Simulation summary

Task: estimate the rev-vdW-DF2 result for Ge2BiSb3Se8 in R3m.
Answer: D_calc 6.103 g/cm³, mean distance to the closest neighbouring atom 2.808 Å, cell length a 4.043 Å, c-axis length 77.92 Å and first-shell ⟨d⟩ at the Se site 2.921 Å

Q: What does DFT (PBE) give for HgMgS₂ in P4/mmm?
A: The second-order elastic constant C13 is 56.82 GPa, the second-order elastic constant C33 is 98.44 GPa and the second-order elastic constant C44 is 30.45 GPa.

Q: What does PW91 give for CdHgSe2 in P-4m2?
A: The min. optical phonon freq. at Γ (imag. as negative) is 28.19 cm⁻¹.

Q: What does DFT (PBE) give for SnGe₃ in P3m1 (+1.5% shear strain between [1-100] and [0001])?
A: The mean distance to the closest neighbouring atom is 2.549 Å, the shortest Sn–neighbor distance in the first coordination shell is 2.624 Å and the longest Sn–X distance (X = first-shell neighbor) is 2.694 Å.

Task: estimate the DFT (r2SCAN) result for SnPt₂Si in Pmn2₁ (+1% biaxial strain in the (001) plane).
Answer: volume per atom 17.5 Å3/atom

Task: estimate the DFT (r2SCAN) result for GaIn₂Sb₃ in P3m1.
Answer: Debye temperature from elastic constants 219.1 K

Task: estimate the HSE06@PBE result for bulk Janus 3R-MoSSe (+2% uniaxial strain along [11-20]).
Answer: calculated E_gap 1.08 eV
In experiments on MoSSe (P3m1), the optical gap is 1.68 eV (film, 1 layer, photoluminescence).

Task: estimate the DFT (r2SCAN) result for L10 FeNi in P4/mmm (remark: doubtful: it includes the strain energy of another functional's geometry).
Answer: formation enthalpy -0.10 eV atom⁻¹

Task: estimate the GLLB-SC result for GeSi₂O₆ in C222 (remark: doubtful).
Answer: orientationally averaged effective hole mass (harmonic average) 3.574 mₑ

Task: estimate the DFT (PBE) result for Sc2In3GaN6 in P4mm (-1.2% uniaxial strain along [001]).
Answer: volume per atom 12.1 Å3/atom

Q: What does DFT (PBEsol) give for Sn₂Nb₃Ta₃ in Pmm2 (-2% uniaxial strain along [100])?
A: The volume per atom is 18.0 Å3/atom.

Task: estimate the DFT (PBE) result for AgPdMg₂ in P4/mmm (+2.4% biaxial strain in the (110) plane) (remark: without LO-TO splitting).
Answer: highest-frequency Γ mode without LO–TO splitting 257 cm⁻¹

Task: estimate the DFT (PBE) result for Zn₂STe in R3m (+0.75% uniaxial strain along [0001]).
Answer: ΔE vs. the undeformed cell 0.286 meV per atom and axial stress under uniaxial loading (tensile positive) 0.678 GPa

Q: What does rev-vdW-DF2 give for ScAlBN3 in Cmcm (on the lattice of GaAlBN3)?
A: The calculated E_gap is 1.59 eV.

Q: What does DFT (PBE) give for corundum-type indium sulfide (remark: without LO-TO splitting)?
A: The highest-frequency Γ mode without LO–TO splitting is 317 cm⁻¹.
Experimentally, In2S3 (tetragonal defect spinel, I41/amd) has a highest zone-centre phonon of 367 cm⁻¹ (Raman scattering).

Task: estimate the PBE+U result for Co₃LaSr₂O₇ in P2.
Answer: volume per atom 13.6 Å3/atom

Q: What does PET-OMat-S (machine-learned potential) give for a two-dimensional structure of WNbS₄ (+3% biaxial strain in its plane)?
A: The min. optical phonon freq. at Γ (imag. as negative) is 123.4 cm⁻¹.

Q: What does DFT (PBE) give for CdSnO₃ (cadmium metastannate) in C2/m (+2.4% uniaxial strain along [010])?
A: The volume per atom is 14.6 Å3/atom.

Q: What does MACE-MPA-0 (machine-learned potential) give for ZnMgO₂ in P6̄m2?
A: The formation enthalpy is -2.15 eV atom⁻¹.

Q: What does hybrid DFT (HSE06) give for super-tetragonal bismuth ferrite?
A: The net magnetic moment μ is 0.00 μB per atom.
Experimentally, BiFeO3 (perovskite) has a saturation moment per atom of 0.01 μB (in a saturating field, 5 K, weak ferromagnetism of canted antiferromagnet, epitaxial film, SQUID magnetometry).

Q: What does PBE+SOC give for a two-dimensional structure of PbSnTe₂?
A: The calculated minimum direct band gap is 0.457 eV.

Q: What does hybrid DFT (HSE06) give for VTaO₅ in Pm?
A: The calculated minimum direct band gap is 2.504 eV.

Task: estimate the DFT (PBE) result for GaInN₂ in P3m1 (remark: doubtful: it includes the strain energy of another functional's geometry).
Answer: formation enthalpy -0.10 eV atom⁻¹

Task: estimate the HSE03 result for CuPt-ordered In₂PAs (+3% biaxial strain in the (0001) plane) (remark: doubtful: the gap is so narrow that the bands may be crossed or inverted).
Answer: calculated minimum direct band gap 0.193 eV

Q: What does r²SCAN+rVV10 give for akimotoite (magnesium metasilicate) (-2% uniaxial strain along [0001])?
A: The ΔE vs. the undeformed cell is 3.978 meV per atom and the axial stress under uniaxial loading (tensile positive) is -7.354 GPa.

Task: estimate the DFT (r2SCAN) result for V₂LaLiO₇ in I4̄m2 (+1% uniaxial strain along [110]).
Answer: cell length a 3.686 Å, c-axis length 19.01 Å, D_calc 4.627 g/cm³, mean distance to the closest neighbouring atom 1.906 Å, shortest La–neighbor distance in the first coordination shell 2.592 Å and longest La–X distance (X = first-shell neighbor) 2.670 Å

Task: estimate the DFT (r2SCAN) result for Pt₂IrPd₃Ge₃ in Pm (+3% biaxial strain in the (010) plane, other dimensions held) (remark: doubtful).
Answer: ΔE vs. the undeformed cell 32.25 meV per atom

Q: What does DFT (LDA) give for Cu₇Ni in Cmmm?
A: The formation enthalpy is 0.01 eV atom⁻¹.

Q: What does DFT (PBEsol) give for a sheet of GeBi2Te4?
A: The VBM depth below vacuum is 5.16 eV.

Q: What does HSEsol give for Sc2GaN3 in I4/mmm (on the lattice of Sc2InN3)?
A: The calculated minimum direct band gap is 1.690 eV.

Q: What does WC give for Co₂Rh in P3̄m1?
A: The density of states within about 0.2 eV of the Fermi energy is 1.054 states/eV per atom, the near-EF spin polarization is -6.48 % and the highest spin moment of any atom is 1.697 μ_B.

Task: estimate the DFT (PBE) result for Hf₂CN in C2/m (R-3m order).
Answer: density of states within about 0.4 eV of the Fermi energy 0.229 states/eV per atom and total-energy difference E − E(ordered C2/m) -7.311 meV per atom